Calculated properties

Experiment gives C24H20Si (P-421c) a volume of 10.29 Å³/atom (293 K, diffraction). Within r2SCAN+D3(BJ)-ATM, tetragonal C$_{24}$H$_{20}$Si in P$\bar{4}$2$_{1}$c, tetragonal is found to have a volume of 9.6 Å³/atom. Within DFT-PBEsol, monoclinic Li$_{2}$CdSiS$_{2}$Se$_{2}$ in Cc, monoclinic is found to have a volume of 21.9 Å³/atom.